When CdY₂Ag [P4/mmm, No. 123] (-1.2% (001) biaxial strain) is calculated with DFT-PBEsol, the atomic volume is 23.9 Å³ per atom.

We ran PET-OMat-S (machine-learned potential) on Co4Si [I4/m] and found that its atomic volume is 10.7 Å³ per atom.

We ran DFT (r2SCAN) on In₄AlGaP₂As₄ [Cm, No. 8] (+1.5% (001) biaxial strain) and found that its strain-induced change in total energy is 5.023 meV per atom and its mean biaxial stress (tension positive) is 2.043 GPa.

When RuRhPtAl₃ [Amm2, No. 38] (+1.5% (001) biaxial strain) is calculated with hybrid DFT (HSE06), the theoretical band-gap energy is 0.00 eV.

When Ru₃RhAl₄ [Pmmm, No. 47] is calculated with DFT-PBEsol, the formation energy from the elements is -0.77 eV/atom.

We ran AM05+U on ordered Mg₀.₂₅Zn₀.₇₅S₀.₅Se₀.₅ [P3m1, No. 156] (at the lattice parameters of CdZn₃S₂Se₂) and found that its theoretical band-gap energy is 1.86 eV.

When Rb2CaCl2I2 [I4/mmm] is calculated with DFT (r2SCAN), the atomic volume is 38.4 Å³ per atom.

When MnSb₂ [Pnnm, No. 58] is calculated with DFT-PBEsol, the near-Fermi-level density of states (DOS, window half-width ≈ 0.2 eV) is 0.480 states/eV per atom, the DOS spin polarization near EF is -57.16 %, the isotropic shear modulus μ (Hill approximation) is 70.37 GPa, the E_Hill is 172.2 GPa, the maximum atom-resolved spin moment is 1.141 Bohr magnetons and the Poisson's ratio (Voigt–Reuss–Hill average) is 0.224. Experiment gives MnSb2 (Pnnm) an ordered moment of 2.7 μB (for Mn, 4 K, powder neutron diffraction).

We ran HSE06+BSE on GaAl₂BN₄ [I4̄2m, No. 121] (-2% (001) biaxial strain) and found that its real part of the complex refractive index at 589 nm with excitonic effects is 2.280.

We ran DFT (r2SCAN) on BaPdBiO₆ [P312, No. 149] and found that its atomic volume is 16.3 Å³ per atom.

We ran DFT-PBEsol on CsInTe₂ [C2, No. 5] and found that its formation energy from the elements is -0.66 eV/atom.

We ran N12 on InS [Pnnm, No. 58] (+1% (100) biaxial strain) and found that its theoretical band-gap energy is 1.59 eV. As measured, unstrained InS (β, orthorhombic, Pnnm) has a band gap of 2.07 eV (indirect).

We ran DFT (LDA) on TaV2C2 [R-3m] and found that its near-Fermi-level density of states (DOS, window half-width ≈ 0.2 eV) is 0.507 states/eV per atom.

When TiRh₄Zn₂Mg [P4/mmm, No. 123] is calculated with DFT (r2SCAN), the ρ is 9.206 g/cm³, the mean NN distance is 2.613 Å, the lattice parameter a is 4.272 Å, the unit-cell parameter c is 6.074 Å and the average of the 8 shortest interatomic distances from the Mg site is 2.637 Å.

We ran DFT-PBEsol on Rb₂HgO₂ [I4/mmm, No. 139] (-2% (110) biaxial strain) and found that its strain-induced change in total energy is 5.191 meV per atom and its mean biaxial stress (tension positive) is -1.697 GPa.

We ran HISS on Cd₃Sn₃Bi₂AsSb₃ [Cm, No. 8] and found that its atomic volume is 34.2 Å³ per atom.

We ran Stillinger-Weber (force field) on Cd5S2Se2Te [Imm2] and found that its isotropic shear modulus μ (Hill approximation) is 30.59 GPa, its E_Hill is 76.99 GPa, its Poisson's ratio (Voigt–Reuss–Hill average) is 0.259, its longitudinal acoustic velocity (polycrystalline average) is 4.141 km s⁻¹, its polycrystalline transverse sound velocity is 2.363 km s⁻¹ and its Debye temperature derived from elastic moduli is 258.6 K.

When TaNbMoPd [F-43m] is calculated with DFT (r2SCAN), the ρ is 11.89 g/cm³, the mean NN distance is 2.785 Å, the lattice parameter a is 6.431 Å and the average of the 8 shortest interatomic distances from the Pd site is 2.785 Å.

When MoRh₂Al [P4/mmm, No. 123] is calculated with DFT (r2SCAN), the lattice parameter a is 2.824 Å, the unit-cell parameter c is 6.949 Å, the ρ is 9.854 g/cm³ and the mean NN distance is 2.604 Å.

When MgZrF₆ [R3̄, No. 148] is calculated with revPBE0+SOC (remark: without LO-TO splitting), the ω_max(Γ) is 643 cm-1.

We ran PET-OMat-S (machine-learned potential) on IrSi₂ [I4/mcm, No. 140] and found that its elastic stiffness c44 is 35.56 GPa, its Poisson's ratio (Voigt–Reuss–Hill average) is 0.336, its longitudinal acoustic velocity (polycrystalline average) is 5.578 km s⁻¹, its polycrystalline transverse sound velocity is 2.769 km s⁻¹ and its Debye temperature derived from elastic moduli is 379.4 K.

When TaSi₄C₅ [P3m1, No. 156] is calculated with PET-OMat-S (machine-learned potential) (remark: without LO-TO splitting), the ω_max(Γ) is 850 cm-1.

We ran DFT (LDA) on BaRh₂Sn [R3̄m, No. 166] (uniaxially strained by +1.5% along [0001], zero transverse strain) and found that its theoretical band-gap energy is 0.00 eV.

We ran hybrid DFT (HSE06) on NaAg₃TiS₄ [P4̄3m, No. 215] and found that its theoretical lowest direct bandgap is 2.902 eV.

We ran r2SCAN+rVV10 on Nb₂PdSi₂ [Immm, No. 71] (-1.5% [100] uniaxial strain) and found that its near-Fermi-level density of states (DOS, window half-width ≈ 0.2 eV) is 0.309 states/eV per atom, its strain-induced change in total energy is 2.561 meV per atom and its uniaxial stress σ (positive in tension) is -3.570 GPa.

When Lu6N3S2O [C2/m] is calculated with hybrid DFT (HSE06), the theoretical band-gap energy is 0.00 eV.

When CuGa3As2Te2 [P-4m2] is calculated with DFT (LDA), the atomic volume is 24.0 Å³ per atom.

When BNbO₄ [F4̄3m, No. 216] is calculated with DFT (LDA), the softest optical mode frequency at q = 0 (negative if unstable) is 38.40 cm-1, the orientationally averaged electronic relative permittivity εr,∞ is 2.833, the n∞ (orientational average) is 1.683 and the birefringence n∥ − n⊥ relative to the optic axis is 0.000.

When PtNi₃O₆ [R3, No. 146] is calculated with PBEsol+SOC, the magnetic moment per atom is 0.00 μ_B/atom.

We ran HSEsol on SmBi₂O₄Cl [P4/mmm, No. 123] and found that its magnetic moment per atom is 0.62 μ_B/atom.

We ran PET-MAD-S 1.6 (machine-learned potential) on CaScZn4 [Pmmm] (-2% biaxial strain in the (001) plane) and found that its atomic volume is 18.2 Å³ per atom.

We ran hybrid DFT (HSE06) on HfIr₂Ga [Fmmm, No. 69] and found that its near-Fermi-level density of states (DOS, window half-width ≈ 0.4 eV) is 0.171 states/eV per atom.